DFT results

[DFT (r2SCAN)] SrZnO2 (I-42d, no. 122): E(VB) − E(VB−1) = 0.73 eV
[r²SCAN+rVV10] AuAlTe (C2/m, no. 12) (remark: metallic, and in good metals electrons carry most of the heat): Pugh ratio (K/G) = 1.69, speed of longitudinal sound waves = 2.69 km s⁻¹, sound velocity v_T (shear mode) = 1.55 km s⁻¹, average speed of sound = 1.72 km s⁻¹, Debye characteristic temperature = 177 K, minimum lattice thermal conductivity = 0.38 W m-1 K-1
[r²SCAN+rVV10] BiI3 (P-31m, no. 162): conduction-band density-of-states effective mass = 0.52 m_0, 300 K effective density of conduction-band states N_C = 9.4e+18 cm⁻³, splitting between the lowest and second-lowest conduction bands = 0.15 eV, effective mass (holes) = 1.7 m_0, DOS effective mass m*_DOS (holes) = 4.8 m_0, valence-band effective DOS at room temperature = 2.7e+20 cm⁻³
[DFT (r2SCAN)] Ru6CuP4 (P-6m2, no. 187): intraband plasma frequency = 2.81 eV, root-mean-square Fermi velocity = 3.37 ×10⁵ m/s, electrical resistivity times electron MFP = 22.4 ×10⁻¹⁶ Ω m², lowest Drude plasma frequency = 2.22 eV, maximum plasma energy ħω_p = 3.73 eV, ρλ product along the best axis = 12.4 ×10⁻¹⁶ Ω m²
[DFT (r2SCAN)] BaZr5N7 (Cmcm): shortest Zr–N bond length = 2.03 Å, shortest Ba–N bond length = 2.66 Å
[r²SCAN+U] CeScO3 (Pnma, no. 62): pressure coefficient of the band gap dE_g/dP = -4.9 meV/GPa, calculated band-gap deformation potential dE_g/d ln V = 0.83 eV, calculated change in the smallest direct energy gap per unit volumetric strain = 0.63 eV, d ln M/d ln V = 0.08, B = 169 GPa; vs measured: bulk modulus = 177 GPa (orthorhombic perovskite, 300 K, synchrotron powder XRD)
[DFT (r2SCAN)] Fe3NiSb12 (R-3, no. 148): resistivity × MFP, worst axis = 277 ×10⁻¹⁶ Ω m², current spin polarization = 7 %
[DFT (r2SCAN)] HfGeS (I4/mmm, no. 139): Ge quadrupolar coupling constant C_Q (absolute value) = 57.4 MHz, position of the highest-frequency peak in the germanium NQR spectrum = 9.50 MHz, principal component of the electric field gradient at the sulfur site = -2.17 ×10²¹ V/m², sulfur electric field gradient (EFG) asymmetry parameter = 0.00, S quadrupolar coupling constant C_Q (absolute value) = 3.65 MHz, position of the highest-frequency peak in the sulfur NQR spectrum = 1.82 MHz
[DFT (r2SCAN)] Y2Mg15Zn2 (R-3m): hyperbolic spectral bandwidth Δ(ħω) = 0.00 eV, interband ε_2 averaged over 800–2500 nm = 65
[DFT (r2SCAN)] HfAgIn (Pmmn, no. 59): principal component of the electric field gradient at the indium site = 13.2 ×10²¹ V/m², indium electric field gradient (EFG) asymmetry parameter = 0.59, In quadrupolar coupling constant C_Q (absolute value) = 246 MHz, position of the highest-frequency peak in the indium NQR spectrum = 39.9 MHz
[r²SCAN+rVV10] Mg2GeSe4 (I-42m): E(VB) − E(VB−1) = 0.21 eV
[DFT (r2SCAN)] Y2Si(PO4)2(P2O7) (P21212): shortest P–O bond length = 1.49 Å, shortest Si–O bond length = 1.62 Å, shortest Y–O bond length = 2.21 Å